Simulation summary

NiCo<sub>5</sub>Sc<sub>2</sub>B<sub>4</sub> in Cmmm, #65
functional: MACE-MPA-0 (machine-learned potential)
remark: doubtful: the cell and its end members may not have kept one structure
energy of mixing from ScCo3B2 and ScNi3B2 in the P6/mmm structure: -6.809 meV/atom

CdZnBa<sub>2</sub> in P4/mmm, #123
functional: LAK
density of states within about 0.2 eV of the Fermi level: 0.801 states/eV per atom
mean Fermi velocity: 5.183 10⁵ m/s

AlGaCu<sub>2</sub>Te<sub>4</sub> in I-42m, #121
functional: PET-OMAD-S+D3(BJ) (machine-learned potential)
lowest optical phonon at the zone centre (negative if imaginary): 48.13 cm⁻¹
mean lattice thermal conductivity at 300 K: 10.08 W/(m K)
lattice thermal conductivity across the c axis at 300 K: 10.64 W/(m K)
lattice thermal conductivity along the c axis at 300 K: 8.951 W/(m K)
mean lattice thermal conductivity at 300 K with a single isotope of each element: 10.34 W/(m K)

InTe in Fm-3m
functional: LDA
density of states within about 0.4 eV of the Fermi level: 0.391 states/eV per atom

GaCaH<sub>5</sub> in P2<sub>1</sub>, #4, ε<sub>biax</sub> = +2% in the (001) plane
functional: r²SCAN
remark: without LO-TO splitting
highest zone-center phonon frequency: 1967 cm⁻¹

chalcopyrite MgSiAs2 in I-42d, +3% biaxial strain in the (001) plane
functional: LDA
energy relative to the unstrained cell: 7.631 meV/atom
mean in-plane stress, positive in tension: 1.739 GPa

Al<sub>5</sub>AsSb<sub>4</sub> in R3m, #160
functional: r²SCAN
volume: 28.1 Å³ per atom

LaPd2Al in Pmmn
functional: GGA-PBEsol
volume: 20.4 Å³ per atom

Al<sub>4</sub>BP<sub>5</sub> in R3m, #160
functional: SevenNet-0 (machine-learned potential)
bulk modulus: 89 GPa

Sb<sub>2</sub>Ga<sub>2</sub>S<sub>5</sub>Se in C2, #5
functional: r²SCAN
lowest optical phonon at the zone centre (negative if imaginary): 31.32 cm⁻¹

Mg<sub>2</sub>SeTe in R-3m, #166
functional: WC
remark: doubtful: it includes the strain energy of another functional's geometry
energy relative to the P3m1 structure: -18.59 meV/atom

MgTi2C in R-3m
functional: GGA-PBEsol
volume: 15.0 Å³ per atom

AlGaAsSb in Pmm2, #25, ε<sub>biax</sub> = -2.4% in the (001) plane, all other strains zero
functional: SG4
energy relative to the unstrained cell: 13.88 meV/atom
mean in-plane stress, positive in tension: -3.722 GPa

CoFeCrSi in F-43m, #216
functional: GGA-PBEsol
density of states within about 0.2 eV of the Fermi level: 1.061 states/eV per atom
mean Fermi velocity: 1.585 10⁵ m/s
spin polarisation near the Fermi level: 6.51 %
largest spin moment on one atom: 2.171 μB

SnIn<sub>5</sub>Ni<sub>6</sub> in R32, #155
functional: BEEF-vdW
density of states within about 0.4 eV of the Fermi level: 0.569 states/eV per atom
energy of mixing from NiSn and NiIn in the P63/mmc structure: -0.836 meV/atom

VGeO<sub>4</sub> in I-4, #82, uniaxial strain ε = -3% along [001]
functional: GGA-PBEsol
remark: without LO-TO splitting
highest zone-center phonon frequency: 833 cm⁻¹

ZnBeSeTe in P3m1, #156
functional: LDA
remark: without LO-TO splitting
highest zone-center phonon frequency: 523 cm⁻¹

Cu<sub>3</sub>Ta in Pm-3m, #221
functional: rev-vdW-DF2
density of states within about 0.2 eV of the Fermi level: 1.518 states/eV per atom
mean Fermi velocity: 2.352 10⁵ m/s

2H-WSe<sub>2</sub> in P6<sub>3</sub>/mmc, #194, uniaxial strain ε = +1.5% along [11-20]
functional: LDA
computed smallest direct gap: 1.406 eV
measured: unstrained WSe2 (P63/mmc): smallest direct gap 1.62 eV (300 K, piezoreflectance)

AgZrIn in P6<sub>3</sub>/mmc, #194
functional: PET-MAD-S 1.6 (machine-learned potential)
volume: 20.3 Å³ per atom

AlGa<sub>4</sub>BN<sub>6</sub> in R3, #146
functional: r²SCAN
volume: 10.2 Å³ per atom

Be<sub>2</sub>CaPAs in I4mm, #107
functional: MN12-SX
computed band gap: 1.22 eV

Ga<sub>2</sub>NiPtCa in I-4m2, #119
functional: SevenNet-l3i5 (machine-learned potential)
remark: doubtful: it relaxed to a cell whose proportions differ from the given one's by over 8%
elastic constant C44: 21.25 GPa
Poisson's ratio (Hill average): 0.411
longitudinal speed of sound in a polycrystal: 3.602 km/s
transverse speed of sound in a polycrystal: 1.401 km/s
elastic Debye temperature: 179.3 K

CaPdGe in P63/mmc
functional: HISS+SOC
density of states within about 0.2 eV of the Fermi level: 0.378 states/eV per atom

NiCoLaP<sub>2</sub> in I-4m2, #119
functional: GGA-PBEsol
volume: 15.5 Å³ per atom

CuMoHf<sub>2</sub> in Fm-3m, #225, constrained to the Hf<sub>2</sub>MoPd lattice
functional: LDA
density of states within about 0.2 eV of the Fermi level: 0.722 states/eV per atom
mean Fermi velocity: 4.020 10⁵ m/s

TaAs<sub>2</sub> in P6<sub>4</sub>22, #181
functional: r²SCAN
bulk modulus: 156 GPa

LaFeGe in I41md
functional: optB86b-vdW
remark: not the ground state
net magnetic moment: 0.66 μB per atom

VInCaF<sub>6</sub> in P312, #149
functional: SevenNet-l3i5 (machine-learned potential)
remark: without LO-TO splitting
highest zone-center phonon frequency: 464 cm⁻¹

HfTiS4 in C2/c
functional: LDA
remark: doubtful: it includes the strain energy of another functional's geometry
formation energy: -1.55 eV per atom

Al<sub>3</sub>PtRhRu in Amm2, #38, ε<sub>biax</sub> = +3% in the (001) plane
functional: HSE12
volume: 13.8 Å³ per atom

LaSc5O9 in Cm, -2.4% uniaxial strain along [010]
functional: HSE
computed smallest direct gap: 4.860 eV